1. WMoO6 (R3m), at 8 GPa: revPBE0 calculated energy band gap 4.1 eV
2. Mg2SnO4 (P-3m1): r²SCAN lowest zone-center optical phonon frequency (negative if imaginary) -45.39 cm⁻¹, one-third of the trace of the high-frequency dielectric tensor 3.404, isotropically averaged refractive index n(λ → ∞) 1.845, extraordinary minus ordinary refractive index 0.092
3. Mo (Im-3m), +1% uniaxial strain along [110]: GGA-PBEsol EPC constant λ 0.429, electron mean free path (EMFP) at 300 K 12.64 nm; vs expt.: unstrained Mo (bcc, Im-3m): electron–phonon coupling constant 0.41 (by McMillan's formula, from McMillan equation with mu* = 0.13)
4. KScTe2 (R-3m): GGA-PBEsol Debye temperature from elastic wave velocities 220.4 K
5. SiTe (Cmc21), -2% biaxial strain in the (010) plane: HSE06+D3(BJ) calculated energy band gap 1.0 eV; vs expt.: unstrained SiTe (amorphous): optical gap 1.24 eV (mobility edge to mobility edge transition, pump-probe reflectivity)
6. Mn2CaP2 (P-3m1, no. 164): LDA volume 16 A^3/atom
7. Rb2NaLiTe2 (P-4m2): r2SCAN-L electron effective mass 0.26 m₀
8. CdP2 (P63/mmc, no. 194): BEEF-vdW ΔHf 0.0 eV/atom
9. zinc-blende GaSb (F-43m), -1.5% biaxial strain in the (110) plane: PET-OMat-S+D3(BJ) (machine-learned potential) strain energy 4.227 meV atom⁻¹, average in-plane normal stress (+ tensile, − compressive) -1.615 GPa
10. Ir6Y2B (Fm-3m, no. 225): vdW-DF2 density of electronic states g(E) within roughly 0.2 eV on either side of the Fermi level 0.527 states/eV per atom
11. Mg2Ca2Sr2AsP3 (Cm, no. 8): r²SCAN mass per unit volume 3.101 g/cc, mean nearest-neighbor separation 2.764 Å, a 16.79 Å, b-axis length 4.304 Å, lattice constant c 6.994 Å, lattice parameter β (conventional cell) 90.12 °
12. Cd3Zn4Se7 (R3m), +2% biaxial strain in the (0001) plane, other dimensions held: r²SCAN (remark: without LO-TO splitting) ω_max(Γ) 230 cm⁻¹
13. GaInZnS3Te (P1, no. 1): GGA-PBEsol electron effective mass 0.18 m₀
14. Zn2Ag2Y (I4/mmm, no. 139), -1.2% isotropic strain within the (110) plane: HSE density of electronic states g(E) within roughly 0.2 eV on either side of the Fermi level 0.443 states/eV per atom, strain energy 2.794 meV atom⁻¹, average in-plane normal stress (+ tensile, − compressive) -1.913 GPa
15. Rb6OPo2 (P-3m1, no. 164): PET-MAD-S 1.6 (machine-learned potential) bulk modulus B0 14 GPa
16. ilmenite NbLiO3: QSGW calculated lowest direct bandgap 6.994 eV; vs expt.: NbLiO3 (R3c): smallest direct gap 3.8 eV (single crystal, optical absorption)
17. AgCuZr6 (Pm-3, no. 200): r²SCAN intrinsic resistivity at 300 K 88 micro-ohm cm
18. Zn2MgS3 (P3m1, no. 156), +1% isotropic strain within the (0001) plane: GGA-PBEsol lowest zone-center optical phonon frequency (negative if imaginary) 60.46 cm⁻¹
19. Ga2TeSe (P4mm, no. 99): HSE Debye temperature from elastic wave velocities 233.9 K
20. Fe2Pb2OS2F2 (I4/mmm, no. 139): HISS (remark: doubtful) calculated energy band gap 2.5 eV
21. PdRb2H6 (Fm-3m, no. 225): r²SCAN lowest zone-center optical phonon frequency (negative if imaginary) 76.47 cm⁻¹, one-third of the trace of the high-frequency dielectric tensor 2.658, isotropically averaged refractive index n(λ → ∞) 1.630, extraordinary minus ordinary refractive index 0.000
22. anti-rutile Ti2N, -2% isotropic strain within the (110) plane: LDA volume 11 A^3/atom; vs expt.: unstrained Ti2N (P42/mnm): volume 12.37 Å³/atom (diffraction)
23. PtPdMg2Sr2Si4 (C222, no. 21), biaxially strained by +2.25% in the (100) plane, cell otherwise fixed: PET-OMat-S (machine-learned potential) (remark: without LO-TO splitting) ω_max(Γ) 345 cm⁻¹
24. VGaFe2 (Fm-3m, no. 225), biaxially strained by -2.25% in the (001) plane, cell otherwise fixed: HSE (remark: without LO-TO splitting) ω_max(Γ) 361 cm⁻¹
25. RhIr2Te3S6 (C2/m, no. 12): HISS volume 21 A^3/atom
26. In3GaBAs5 (Cm, no. 8): HSE volume 24 A^3/atom
27. SnGe4Se4Te (R3m, no. 160): HISS calculated lowest direct bandgap 0.764 eV
28. ZnLi3 (P-6m2, no. 187): r²SCAN volume 17 A^3/atom
29. NiCoZrHf (Amm2, no. 38): LDA density of electronic states g(E) within roughly 0.2 eV on either side of the Fermi level 0.809 states/eV per atom, mean Fermi velocity ⟨vF⟩ 3.004 10⁵ m/s
30. Zn3InAlSeS5 (R3): GGA-PBEsol volume 22 A^3/atom
31. ZnHgCd2Te4 (P-4m2, no. 115): AM05 calculated lowest direct bandgap 0.277 eV
32. BaCa2Sb2 (P-3m1): WC electron effective mass 0.51 m₀